| Formula | Symmetry | Case | Functional | Remark | Result | experiment |
|---|---|---|---|---|---|---|
| Y3PdCd2 | P4/mmm, no. 123 | - | GGA-PBEsol | - | softest optical mode frequency at q = 0 (negative if unstable) 62.24 cm-1 | - |
| LaZrBiO6 | P312, no. 149 | using the LaZrSbO6 cell parameters | HSE06+BSE | doubtful | lowest direct exciton binding energy 0.637 eV; n at 589 nm including e–h interaction 2.190 | - |
| NiCoO2 | R-3m | - | MS-PBEl | - | volume per atom 10 Å3/atom | - |
| lead titanate (PbTiO3) | P21/m, no. 11 | - | MACE-MPA-0 (machine-learned potential) | - | volume per atom 17 Å3/atom | PbTiO3 (P4mm): volume = 12.68 Å³/atom (298 K, diffraction) |
| AlLuO3 | P-6m2 | - | GGA-PBEsol | - | E_f -3.0 eV atom⁻¹ | - |
| Ge2N2O | Cc | - | GGA-PBEsol | doubtful: two programs disagree under PBEsol | E_f -0.6 eV atom⁻¹ | - |
| Ti3Si | Pm-3n | on the lattice of V3Si | HSE | - | softest optical mode frequency at q = 0 (negative if unstable) 213.6 cm-1 | - |
| In2GaP3 | P3m1 | -1.5% biaxial strain in the (0001) plane | GGA-PBEsol | - | softest optical mode frequency at q = 0 (negative if unstable) 46.44 cm-1; average lattice thermal conductivity at 300 K 32.70 W/mK; basal-plane (⊥ c) lattice thermal conductivity at T = 300 K 33.45 W/mK; c-axis phonon thermal conductivity κph at T = 300 K 31.21 W/mK; κl,avg (300 K, no isotope scattering) 33.36 W/mK | - |
| RbLiS | P4/nmm | - | GGA-PBEsol | - | volume per atom 23 Å3/atom | volume = 23.67 Å³/atom (diffraction) |
| mercuric oxide (HgO) | R3m, no. 160 | - | PET-OMAD-S (machine-learned potential) | - | volume per atom 17 Å3/atom | HgO (Imm2): volume = 16.13 Å³/atom (diffraction) |
| 4Hb-tantalum disulfide | - | -2.25% (11-20) biaxial strain, out-of-plane dimension fixed | r²SCAN | - | calculated energy band gap 0.0 eV | - |
| Zn4La | I4/mmm, no. 139 | - | vdW-DF-C09 | - | E_f -0.2 eV atom⁻¹ | Zn4La (Cmcm): formation enthalpy = -162 kJ/mol, or -0.336 eV per atom (give or take 0.031, at 298 K, by solution calorimetry in tin) |
| Sc2TiTe4 | Cmmm, no. 65 | using the Sc2HfTe4 cell parameters | r²SCAN | - | net spin moment 0.2 μB/atom | - |
| Cu2HfSTe2 | C2/m, no. 12 | - | PET-OMat-S (machine-learned potential) | - | K0 45 GPa | - |
| Hg2MgSeTe2 | Imm2, no. 44 | under 3 GPa | HSE | - | volume per atom 30 Å3/atom | - |
| NbNi2Ag | P4/mmm, no. 123 | - | r²SCAN+rVV10 | - | calculated energy band gap 0.0 eV | - |
| GaAl2P2Sb | I-4m2 | -2.4% uniaxial strain along [001] | PET-MAD-S 1.6+D3(BJ) (machine-learned potential) | - | volume per atom 23 Å3/atom | - |
| La4RuCu | Cmmm, no. 65 | - | GGA-PBEsol | - | E_f 0.0 eV atom⁻¹ | - |
| CaLaZnTaO6 | Cm, no. 8 | - | SevenNet-0+D3(BJ) (machine-learned potential) | - | K0 143 GPa | - |
| Ca2CdZn2Te5 | I-4m2, no. 119 | - | GGA-PBEsol | doubtful | average high-frequency dielectric constant 6.856; orientationally averaged refractive index in the long-wavelength limit 2.618 | - |
| TaNi5 | P-62m, no. 189 | - | HISS | - | calculated energy band gap 0.0 eV | - |
| AlB2P2As | I-4m2 | +1% biaxial strain in the (001) plane | r²SCAN | - | calculated direct band gap 0.913 eV | - |
| InBr2I | P63/mmc | - | r²SCAN | - | E_f -0.5 eV atom⁻¹ | - |
| C | Fd-3m | +3% shear strain between [110] and [001] | GGA-PBEsol | - | calculated direct band gap 5.066 eV | unstrained C (diamond, Fd-3m): smallest direct gap = 7.3 eV |
| Sr2K2AsPO8 | Amm2, no. 38 | using the Sr2Ag2AsPO8 cell parameters | DD-RSH-CAM+SOC | - | calculated direct band gap 8.776 eV | - |
| RbNaTe | P4/nmm, no. 129 | - | SevenNet-0 (machine-learned potential) | doubtful: it relaxed to a cell whose proportions differ from the given one's by over 8% | elastic stiffness coefficient c44 7.81 GPa; Voigt-Reuss-Hill Poisson ratio ν_VRH 0.297; aggregate compressional wave velocity VP 2.572 km s⁻¹; vt (polycrystal) 1.381 km s⁻¹; Debye temperature ΘD from the average sound velocity 136.2 K | - |
| Sc3Ru2Rh | P-3m1, no. 164 | - | r²SCAN | doubtful: it includes the strain energy of another functional's geometry | E_f -0.8 eV atom⁻¹ | - |
| LaZnSi | P-6m2 | - | r²SCAN | - | length of lattice vector a 4.210 Å; unit-cell edge length c 4.422 Å; crystallographic density Dx 5.686 g/cm^3; mean nearest-neighbour (NN) spacing 2.715 Å; shortest La–neighbor distance in the first coordination shell 3.286 Å; d_max from La to its first coordination shell 3.286 Å | - |
| Sb2SO6 | C2/c, no. 15 | biaxially strained by -1.5% in the (010) plane | r²SCAN | - | length of lattice vector a 13.05 Å; crystallographic density Dx 4.877 g/cm^3; mean nearest-neighbour (NN) spacing 1.702 Å; shortest Sb–neighbor distance in the first coordination shell 1.980 Å; d_max from Sb to its first coordination shell 2.164 Å; out-of-plane strain ε⊥ for the (010) orientation 1.626 % | unstrained Sb2SO6 (phase not stated): density = 4.89 g/cm³ (298 K) |
| InTiAl2Sb4 | I-4 | - | vdW-DF2 | doubtful | DOS near EF (about ±0.2 eV) 0.478 states/eV per atom | - |
| BAl3P2As2 | Pmm2, no. 25 | - | GGA-PBEsol | - | softest optical mode frequency at q = 0 (negative if unstable) 70.69 cm-1 | - |
| aluminum monoxycarbide (Al2CO) | R-3m, no. 166 | biaxially strained by +3% in the (11-20) plane | GGA-PBEsol | - | volume per atom 10 Å3/atom | - |